DFT results

Q: What does r2SCAN meta-GGA give for MgCaGe2O6 [C2/c]?
A: The total magnetic moment per atom is 0.00 μB per atom.

Q: What does r²SCAN+rVV10 give for the (101) facet of NbLaO4 [Pbcn]?
A: The surface energy σ is 0.92 J/m2.

Q: What does r2SCAN meta-GGA give for Ti2CS2 [P-3m1]?
A: The incompressibility is 48 GPa.

Q: What does DFT (PBEsol) give for AgAlCr4Te8 [F-43m]?
A: The mass per unit volume is 6.26 g/cm^3.

Q: What does G0W0 with spin-orbit coupling give for ordered Hg0.25Zn0.75Te [I-42m]?
A: The computed band gap is 1.52 eV.

Task: estimate the r2SCAN meta-GGA result for the (100) facet of Hf2KS4 [Pnma].
Answer: surface energy σ 0.40 J/m2

Q: What does r2SCAN meta-GGA give for ZnIn2GeN4 [Pc]?
A: The mass per unit volume is 6.60 g/cm^3, the E_hull (compound itself excluded from the hull) is 16 meV/atom and the cohesive energy (E_coh) is 3.86 eV atom⁻¹.

In the lab, Ir2Nd2O7 (pyrochlore, Fd-3m) shows a band gap of 0.04 eV (5 K, optical conductivity).
Q: What does r2SCAN meta-GGA give for Ir2Nd2O7 [R-3] (remark: 4f levels left out)?
A: The computed Eg (direct) is 0.32 eV.